orthorhombic WAlSeS3 [#38]; PBEsol; atomic volume 19.3 Å3/atom
tetragonal GeSi3 [#115], +1.5% biaxial strain parallel to (001), zero out-of-plane strain; rSCAN; E_strain 6.111 meV per atom; average in-plane stress (tensile positive) 3.049 GPa
cubic Sn6SiO8 [#216]; r²SCAN; atomic volume 18.5 Å3/atom [measured: Sn6SiO8 (P63mc): volume = 18.77 Å³/atom (diffraction)]
hexagonal KPbSb [#186]; HSE06; calculated lowest direct bandgap 0.880 eV
cubic IrBiSe [#198]; HSE06; ΔH_f -0.41 eV/atom
trigonal Ga2AlN2As [#156], in the unit cell of Ga2AlN2P; WC; electronic density of states near the Fermi level (within about 0.4 eV) 0.123 states/eV per atom
rhombohedral Si5C2Ge3 [#160], 8 GPa; optPBE-vdW; electronic density of states near the Fermi level (within about 0.2 eV) 0.145 states/eV per atom
HfRu2As2 [I4/mmm]; MS-PBEl; electronic density of states near the Fermi level (within about 0.2 eV) 0.376 states/eV per atom
monoclinic Li3TaSe3S [#8]; PET-OMAD-S (machine-learned potential); lowest zone-center optical phonon frequency (negative if imaginary) 45.34 1/cm
BaTeSe2 [P4mm], +1% biaxial strain in the (001) plane; r²SCAN; a 5.467 Å; c-axis lattice parameter 4.335 Å; theoretical density 5.420 g/cm³; average nearest-neighbor distance ⟨d_NN⟩ 2.975 Å; min. Se–1NN distance 2.809 Å; first-shell Se bond distance (max.) 2.809 Å
tetragonal TiNi3Al2 [#123]; r²SCAN; lowest zone-center optical phonon frequency (negative if imaginary) 125.5 1/cm
cubic HfScZn2 [#225]; WC (remark: without LO-TO splitting); top zone-centre optical mode 245 1/cm
rhombohedral InGaO3 [#161], (0001) plane strained biaxially by +1.5%; PET-MAD-S 1.6 (machine-learned potential); E_strain 6.317 meV per atom; average in-plane stress (tensile positive) 6.064 GPa
Ba2P [I4/mmm]; PET-MAD-S 1.6 (machine-learned potential) (remark: without LO-TO splitting); top zone-centre optical mode 223 1/cm
Cd2Hg2SeS3 [C2]; PBEsol (remark: doubtful: the gap is so narrow that the bands may be crossed or inverted); calculated lowest direct bandgap 0.072 eV
rhombohedral RbSnSb [#160]; PBEsol; lowest zone-center optical phonon frequency (negative if imaginary) 58.27 1/cm
tetragonal magnesium boron nitride (Mg3BN3) [#123]; r²SCAN; average electron effective mass 0.30 mₑ
antifluorite magnesium silicide, -1.2% strain applied along the [001] axis; PBEsol; lowest zone-center optical phonon frequency (negative if imaginary) 259.3 1/cm
tetragonal Zr2N2O [#139], (001) plane strained biaxially by +1.6%; LAK; E_strain 5.413 meV per atom; average in-plane stress (tensile positive) 3.167 GPa
orthorhombic Zr3Pd4Bi3As [#23]; r²SCAN; ΔH_f -0.63 eV/atom
Ti2SiO6 [C2]; rigid-ion Morse (force field); energy relative to the composition-weighted average of SiO2 and TiO2 in their P3221 forms 15.91 meV per atom
tetragonal CrRh [#123]; r²SCAN+SOC; electronic density of states near the Fermi level (within about 0.2 eV) 0.809 states/eV per atom
monoclinic Y3H3I2ClBr3 [#8]; HISS+SOC; calculated lowest direct bandgap 4.814 eV
orthorhombic InGa2AlAs4 [#25], in the unit cell of InGa2AlP4; DD-RSH-CAM; calculated VBM–CBM gap 1.88 eV